DFT results

When H at the O position (H_O) in Ca3OSi (space group Imma, #74) (1 out of 6) is calculated with hybrid DFT (HSE06), the calculated widest band gap in the vicinity of the Fermi level is 0.733 eV and the calculated occupied-unoccupied gap is 0.000 eV. In experiments on undoped Ca3OSi (Imma), the band gap is 0.87 eV (powder, diffuse reflectance).
When AlCu6Zn5 (010) (space group Cmmm, #65) (18.9 Å thick film) is calculated with SOGGA (remark: doubtful: it includes the strain energy of another functional's geometry), the surface formation energy is 1.54 J/m^2.
When neptunium(III) chloride (0001) (space group P63/m, #176) (8.4 Å thick film) is calculated with DFT-PBEsol, the surface formation energy is 0.26 J/m^2.
When neutral Nb on the Mg site (Nb_Mg) in Ir3MgNb2 (space group P4/mmm, #123) (24 atoms per supercell) is calculated with DFT-PBEsol, the N(E) within ~0.4 eV of E_F is 0.697 states/eV per atom.
We ran DFT (r2SCAN) on Sn substituting for Al in Al2C (space group P-3m1) (1 in 18) and found that its a is 3.093 Å, its unit-cell edge length c is 4.524 Å, its ⟨d_NN⟩ (dopant site, 3-fold coordination) is 2.239 Å and its per-atom volume change ΔV/V_0 is 1.973 %.
We ran hybrid DFT (HSE06) on the (110) surface of FeCo5 (space group P4/mmm) (10.4 Å film) and found that its calculated bandgap is 0.00 eV.
We ran HISS on Cs2F6FeRb (space group Fm-3m, #225) and found that its net spin moment is 0.50 Bohr magnetons per atom.
When cesium monouranate (100) (space group I4/mmm, #139) (6.6 Å thick film) is calculated with hybrid DFT (HSE06), the surface formation energy is 0.44 J/m^2.
When BrCl2Tl (space group Cm, #8) is calculated with rVV10, the electron band mass is 0.36 mₑ.
We ran DFT-PBEsol on cesium tetrafluoroarsenite (100) (space group C2, #5) (11.4 Å thick film) and found that its surface formation energy is 0.08 J/m^2.
When Nb4Ru5Ni (space group C2/m) is calculated with DFT (LDA), the N(E) within ~0.2 eV of E_F is 0.699 states/eV per atom.
We ran r2SCAN+D3(BJ) on the (001) surface of SnO2 (space group Pnma) (5.6 Å film) and found that its surface formation energy is 1.04 J/m^2.
We ran hybrid DFT (HSE06) on the neutral H interstitial (H_i) in Ge13Sn (space group R3m, #160) (42-atom host supercell, Sn-rich regime) (remark: doubtful) and found that its energy of formation is 1.81 eV.
We ran DFT (r2SCAN) on Ag substituting for Mg (site 5 of 7) in Mg14ZrAl (space group Amm2) (1 in 28) and found that its N(E) within ~0.4 eV of E_F is 0.421 states/eV per atom.
When a neutral Zr monovacancy (V_Zr) in Rh4Y3Zr (space group P4/mmm, #123) (32-atom cell, chemical potentials of the pure elements) is calculated with DFT (r2SCAN), the energy of formation is 3.32 eV.
We ran optB88-vdW on Fe5Ir7 (space group Cmmm, #65) (remark: not the ground state) and found that its calculated bandgap is 0.00 eV.